monoclinic sodium hexafluoronickelate(III) (Na₃NiF₆) [P2₁/c] was studied in r2SCAN+U, where its enthalpy of formation equals -2.60 eV atom⁻¹. orthorhombic ZrMoZn [Imma] was studied in r²SCAN, where its enthalpy of formation equals -0.15 eV atom⁻¹. YCI [C2/m] was studied in GGA-PBEsol, where its enthalpy of formation equals -0.91 eV atom⁻¹. trigonal HgPt₂Se₃ [P-3m1] was studied in r2SCAN+rVV10, where its enthalpy of formation equals -0.42 eV atom⁻¹. Within r²SCAN, cubic NaTl₂Pb [Fm-3m] is found to have an enthalpy of formation of -0.11 eV atom⁻¹. Co2FeTaO6 [R3] was studied in r2SCAN+U, where its enthalpy of formation equals -2.05 eV atom⁻¹. monoclinic MnGa₂ [C2/m] was studied in r2SCAN+rVV10, where its enthalpy of formation equals -0.10 eV atom⁻¹. monoclinic Sr₃Ga₂O₅(OH)₂ [C2/m] (spin polarization neglected) was studied in r2SCAN+rVV10, where its enthalpy of formation equals -2.38 eV atom⁻¹. Within r2SCAN+U, rhombohedral SrMnTc₂O₆ [R3] is found to have an enthalpy of formation of -2.14 eV atom⁻¹. hexagonal molybdenum trichloride (MoCl₃) [P6₃/mcm] was studied in r2SCANh, where its enthalpy of formation equals -1.27 eV atom⁻¹. When MoCl3 (phase not stated) is measured, the formation enthalpy is -403.3 kJ/mol, or -1.045 eV/atom. Within r²SCAN, Ti3Ge [Cmcm] is found to have an enthalpy of formation of -0.46 eV atom⁻¹. hexagonal potassium dicyanamide (KC₂N₃) [P-6] (spin polarization neglected) was studied in r²SCAN, where its enthalpy of formation equals -0.24 eV atom⁻¹. orthorhombic Li₃EuMoN₄ [I222] was studied in r²SCAN, where its enthalpy of formation equals -0.76 eV atom⁻¹. cubic SrNiSi [P2₁3] was studied in r²SCAN, where its enthalpy of formation equals -0.55 eV atom⁻¹. orthorhombic Pd₂In [Pnma] was studied in r²SCAN, where its enthalpy of formation equals -0.57 eV atom⁻¹. Experiment gives it a formation enthalpy of -181.2 kJ/mol, or -0.6261 eV/atom (powder, 320 K, liquid-tin solution calorimetry). Within GGA-PBE, WReB4 [P-6m2] is found to have an enthalpy of formation of -0.39 eV atom⁻¹. Within GGA-PBE, KGdO2 [R-3m] is found to have an enthalpy of formation of -2.68 eV atom⁻¹. orthorhombic RbMnFeF₆ [Pmmm] was studied in r2SCAN+rVV10, where its enthalpy of formation equals -2.85 eV atom⁻¹. Within GGA-PBEsol, Li3ZnScS4 [Pm] is found to have an enthalpy of formation of -1.37 eV atom⁻¹. monoclinic FePdOCl₃ [P2₁/m] was studied in r2SCAN+U+rVV10, where its enthalpy of formation equals -1.01 eV atom⁻¹. hexagonal LiOs₂Ir₂ [P6₃/mmc] was studied in r²SCAN, where its enthalpy of formation equals -0.06 eV atom⁻¹. Within r²SCAN, orthorhombic Li₃BeZn₂As₃ [Imm2] is found to have an enthalpy of formation of -0.58 eV atom⁻¹. Within r²SCAN, hexagonal Ta₂BeB₆ [P6/mmm] (spin polarization neglected) is found to have an enthalpy of formation of -0.42 eV atom⁻¹. Within r²SCAN, tetragonal Be₅SiAs₂ [I-4m2] is found to have an enthalpy of formation of 0.00 eV atom⁻¹. hexagonal Ta₃W₂B₄C₃ [P-6m2] was studied in r²SCAN, where its enthalpy of formation equals -0.47 eV atom⁻¹. triclinic NaCuBr₄ [P-1] was studied in r2SCAN+rVV10, where its enthalpy of formation equals -0.73 eV atom⁻¹. orthorhombic KScO₂ [Pna2₁] was studied in r²SCAN, where its enthalpy of formation equals -2.93 eV atom⁻¹. Within r2SCAN+U, trigonal MnRuBr₆ [P-31m] is found to have an enthalpy of formation of -0.69 eV atom⁻¹. Within r²SCAN, monoclinic CaPtSi [P2₁/c] is found to have an enthalpy of formation of -1.05 eV atom⁻¹. Within r2SCAN+U, Na3Li5Fe4O12 [C2] is found to have an enthalpy of formation of -1.74 eV atom⁻¹. Within r2SCAN+rVV10, rhombohedral ScZn₃P₃ [R3m] is found to have an enthalpy of formation of -0.66 eV atom⁻¹. Within r²SCAN, trigonal BiRuTcO₆ [P-31c] is found to have an enthalpy of formation of -1.36 eV atom⁻¹.